Calculated properties

Hg5S4Se (Imm2)
functional: Stillinger-Weber (force field)
cell volume per atom: 26 Å^3/atom

TaV2SiC4 (P3m1), +2% biaxial strain in the (10-10) plane
functional: PET-OMat-S (machine-learned potential)
minimum optical phonon frequency ω$_{min}$ at the Γ point (imaginary modes negative): 60.71 cm⁻¹

ScTiZn$_{4}$Al$_{2}$ (P4/mmm)
functional: PET-OMat-S (machine-learned potential)
E$_{form}$: -0.2 eV/atom

Sn6Si5Ge (Cm)
functional: r2SCAN
cell volume per atom: 27 Å^3/atom

TaMoCN (Pmm2)
functional: r²SCAN-L
near-Fermi-level density of states (DOS, window half-width ≈ 0.2 eV): 0.100 states/eV per atom

Y$_{2}$PdCuAl$_{4}$ (Amm2)
functional: PBEsol
remark: without LO-TO splitting
maximum zone-center phonon frequency (no LO-TO splitting): 361 cm⁻¹

Mg4AlSn (P4/mmm)
functional: r2SCAN
cell volume per atom: 25 Å^3/atom

Mg$_{4}$P$_{2}$O (I4/mmm)
functional: MACE-MPA-0 (machine-learned potential)
bulk elastic modulus: 88 GPa

CaYPdAg (F$\bar{4}$3m)
functional: PBEsol
near-Fermi-level density of states (DOS, window half-width ≈ 0.2 eV): 0.619 states/eV per atom
average Fermi velocity: 6.382 10⁵ m/s
Voigt–Reuss–Hill shear modulus: 27.72 GPa
Young's modulus E in the Hill approximation: 73.51 GPa
C$_{11}$: 102.6 GPa
C$_{12}$: 54.18 GPa

TiCu$_{2}$ (P6/mmm)
functional: MACE-MPA-0 (machine-learned potential)
minimum optical phonon frequency ω$_{min}$ at the Γ point (imaginary modes negative): 44.50 cm⁻¹

CsKYInCl$_{6}$ (R3)
functional: PBEsol
E$_{form}$: -1.9 eV/atom

Y$_{3}$CuSnS$_{7}$ (P6$_{3}$), +3% biaxial strain in the (0001) plane
functional: HSE06
theoretical smallest direct gap: 2.866 eV

MgPdCuGe (F$\bar{4}$3m)
functional: PBEsol
remark: without LO-TO splitting
maximum zone-center phonon frequency (no LO-TO splitting): 274 cm⁻¹

InGaTe$_{2}$ (P4/mmm), at 3 GPa
functional: PBEsol
remark: doubtful
average Fermi velocity: 8.168 10⁵ m/s

SrN (C2/m)
functional: AM05
near-Fermi-level density of states (DOS, window half-width ≈ 0.4 eV): 0.469 states/eV per atom

ZrAgIn$_{2}$ (P4/mmm)
functional: HSE06
Debye characteristic temperature from elastic data: 291.9 K

MgTe (F$\bar{4}$3m)
functional: HSE06
theoretical smallest direct gap: 3.254 eV
observed: band gap 3.6 eV

NaLiClI (Cc)
functional: LDA
remark: doubtful: it includes the strain energy of another functional's geometry
E$_{form}$: -1.7 eV/atom

NaLi$_{2}$BiI$_{6}$ (R3), +1.5% biaxial strain in the (0001) plane
functional: r2SCAN
lattice parameter a: 7.804 angstrom
c-axis lattice parameter: 20.91 angstrom
ρ$_{calc}$: 4.549 g/cm^3
nearest-neighbor distance averaged over all atoms: 3.022 angstrom
shortest bond length from I to its first coordination sphere: 2.967 angstrom
maximum distance from I to its first-shell neighbors: 3.285 angstrom

In$_{2}$AlAs$_{2}$Bi (Cm), on the lattice of In2AlAs2Sb
functional: PBEsol
minimum optical phonon frequency ω$_{min}$ at the Γ point (imaginary modes negative): 25.96 cm⁻¹

CsBrF$_{2}$ (R$\bar{3}$m), +1.5% biaxial strain in the (0001) plane
functional: r2SCAN
ε$_{zz}$ (z normal to the (0001) plane): -0.777 %

YScIn$_{2}$N$_{4}$ (P2/m)
functional: mBEEF
m$_{e}$*: 0.24 m_e

In$_{5}$GaSb$_{6}$ (C222)
functional: AM05
theoretical E$_{gap}$: 0.0 eV

KBaHgAs (F$\bar{4}$3m)
functional: HSE06
cell volume per atom: 33 Å^3/atom

B1 InSe, +2.25% biaxial strain in the (001) plane
functional: PBEsol+SOC
remark: doubtful: the k-mesh, or the interpolation on it, may be too coarse; without LO-TO splitting
maximum zone-center phonon frequency (no LO-TO splitting): 129 cm⁻¹
observed: unstrained InSe (gamma (layered), R3m): highest zone-centre phonon 227 cm⁻¹ (Raman)

orthorhombic LaLuO$_{3}$, -2% uniaxial strain along [100]
functional: r2SCAN
remark: without LO-TO splitting
maximum zone-center phonon frequency (no LO-TO splitting): 647 cm⁻¹

Au2CdSiTe4 (I-42m)
functional: PET-OMAD-S (machine-learned potential)
E$_{form}$: 0.0 eV/atom

Na2GeBr2Cl2 (Cmmm), +3% uniaxial strain along [010]
functional: PBEsol
remark: without LO-TO splitting
maximum zone-center phonon frequency (no LO-TO splitting): 210 cm⁻¹

cuprite (Cu$_{2}$O)
functional: PET-OMAD-S (machine-learned potential)
cell volume per atom: 13 Å^3/atom
observed: volume 12.97 Å³/atom (diffraction)

GdScO$_{2}$ (R$\bar{3}$m)
functional: PBEsol
magnetization M: 1.8 μB per atom

Mg$_{2}$Zn$_{2}$S$_{3}$Te (R3m), -0.75% biaxial strain in the (0001) plane
functional: PBEsol
theoretical E$_{gap}$: 0.2 eV

MgAgZn2 (I4/mmm)
functional: LDA
cell volume per atom: 15 Å^3/atom